Calculated properties

* beta-Mg₂Si: r²SCAN bulk over shear modulus 1.14, longitudinal sound speed 7.95 km/s, transverse sound speed 5.06 km/s, mean sound speed 5.56 km/s, Debye temperature 598 K, minimum lattice thermal conductivity 1.3 W/(m K) [lab value: mean speed of sound = 5.35 km/s (resonant ultrasound), Debye temperature = 578 K (from elastic constants, from measured elastic constants)]
* NbTcS₄ (Pm, #6): r²SCAN + SOC valence spin splitting 0.00 meV, conduction spin splitting 26 meV, conduction spin splitting coefficient α 0.09 eV Å
* Ti₈CN₂ (C2/m, #12): r²SCAN shear modulus 95.8 GPa, Young's modulus 241 GPa, Poisson ratio 0.26, density 4.68 g/cm³, hydrostatic bulk modulus 166 GPa, universal anisotropy index 0.22
* Cs4AcU3Se8 (R-3m): r²SCAN+rVV10 mean Bader basin volume (Cs) 38.9 Å³, mean Bader basin volume (Ac) 25.9 Å³, mean Bader basin volume (U) 23.5 Å³, mean Bader basin volume (Se) 39.1 Å³